First-principles data

PBE+U run on Rb2CaMnF6 in P4/mmm finished: theoretical Eg sampled on the k-grid (possibly larger than the full-zone gap, set to 0 when less than 0.1 eV) = 4.27 eV
GGA-PBE run on K2ReCl3Br3 in R3m finished: minimum optical phonon frequency ω_min at the Γ point (imaginary modes negative) = -35.63 cm-1
GGA-PBE run on MgZnSe2 in P3m1 finished: minimum optical phonon frequency ω_min at the Γ point (imaginary modes negative) = 53.59 cm-1
PET-OMAD-S (machine-learned potential) run on C15 CaAl2 in Fd-3m finished: average volume per atom = 20.9 Å^3/atom [experiment: volume = 21.49 Å³/atom (diffraction)]